Simulation summary

mBJ run on trigonal MgZnO2 (P3m1), -0.5% (0001) biaxial strain finished: calculated direct gap Eg,dir = 3.318 eV [experimental value: MgZnO2 (alloy, P63mc): band gap 4.5 eV (film)]